DFT-PBEsol predicts that an ultrathin sheet of VOCl has an a-axis lattice constant of 3.284 Å, a lattice parameter b of 3.848 Å, an average distance from each atom to its closest neighbor of 2.086 Å and a thickness t measured between outermost atomic centres of 4.976 Å. DFT-r2SCAN predicts that tetragonal Cu3Se2 (space group P-42_1m, tetragonal) ((001) in-plane biaxial strain of +1%) has an a-axis lattice constant of 6.394 Å, a c lattice constant of 4.271 Å, a calculated density of 6.629 g cm⁻³, an average distance from each atom to its closest neighbor of 2.437 Å, a shortest Cu–neighbor distance in the first coordination shell of 2.414 Å and a maximum distance from Cu to its first-shell neighbors of 2.659 Å. When unstrained Cu3Se2 (P-421m) is measured, a = 6.402, c = 4.279 Å (diffraction). When unstrained Cu3Se2 (umangite, P-421m) is measured, the density is 6.604 g/cm³ (X-ray density). PBE+D3(BJ) gives trigonal GeSSe (space group P3m1, trigonal) ((0001) in-plane biaxial strain of -0.8%) an a-axis lattice constant of 3.477 Å, a c lattice constant of 5.871 Å, a calculated density of 4.961 g cm⁻³, an average distance from each atom to its closest neighbor of 2.471 Å, a shortest Se–neighbor distance in the first coordination shell of 2.529 Å and a maximum distance from Se to its first-shell neighbors of 2.529 Å. As measured, unstrained GeSSe (α) has a density of 4 g/cm³. DFT-PBEsol predicts that MnPdTe2 (space group P-3m1) has an a-axis lattice constant of 4.127 Å, a c lattice constant of 5.692 Å, a calculated density of 8.237 g cm⁻³, an average distance from each atom to its closest neighbor of 2.768 Å, a shortest Mn–neighbor distance in the first coordination shell of 2.761 Å and a maximum distance from Mn to its first-shell neighbors of 2.846 Å. DFT-PBE predicts that hexagonal CdTe (B4-type starting model) has an a-axis lattice constant of 4.675 Å, a c lattice constant of 7.665 Å, a calculated density of 5.494 g cm⁻³, an average distance from each atom to its closest neighbor of 2.865 Å and a smallest separation between any cadmium atom and another atom of 2.865 Å. In the lab, it shows a = 4.57, c = 7.47 Å (wurtzite, 298 K) and a density of 5.9 g/cm³ (wurtzite, 300 K). DFT-PBEsol predicts that tetragonal TiZrPb2O6 (space group I4/m, tetragonal) ((001) in-plane biaxial strain of +1.2%) has an a-axis lattice constant of 5.720 Å, a c lattice constant of 8.044 Å, a calculated density of 8.197 g cm⁻³, an average distance from each atom to its closest neighbor of 2.115 Å, a shortest Pb–neighbor distance in the first coordination shell of 2.647 Å and a maximum distance from Pb to its first-shell neighbors of 3.074 Å. rVV10 gives 12R-PbI2 an a-axis lattice constant of 4.605 Å, a c lattice constant of 41.95 Å, a calculated density of 5.962 g cm⁻³ and an average distance from each atom to its closest neighbor of 3.279 Å. When it is measured, a = 4.557, c = 41.874 Å (diffraction). When PbI2 (hexagonal, layered, P-3m1) is measured, the density is 6.2 g/cm³. PBE+D3(BJ) predicts that monoclinic Mo3WS8 (space group Cm, monoclinic) (+2% [010] uniaxial strain) has an a-axis lattice constant of 12.07 Å, a lattice parameter b of 3.216 Å, a c lattice constant of 10.87 Å, a calculated density of 5.788 g cm⁻³, an average distance from each atom to its closest neighbor of 2.395 Å and a shortest W–neighbor distance in the first coordination shell of 2.393 Å.